Calculations on ilmenite-type NbLiO3(0001) surface (d_slab = 14.2 Å) with DFT-PBEsol yield a calculated E_g of 3.97 eV. In the lab, bulk NbLiO3 (R3c) shows an optical gap of 3.81 eV (optical absorption).
With PBE+D3(BJ), we obtain for zinc blende SnGe a calculated E_g of 0.00 eV.
With PBE0@PBE, we obtain for monoclinic SiCO4(010) surface (Cc) (d_slab = 3.9 Å) a calculated E_g of 8.71 eV.
Calculations on tetragonal HfSiO4(110) surface (I4_1/amd) (d_slab = 7.0 Å) with DFT-PBE yield a calculated E_g of 4.31 eV. In the lab, bulk HfSiO4 (amorphous) shows a band gap of 6.0 eV.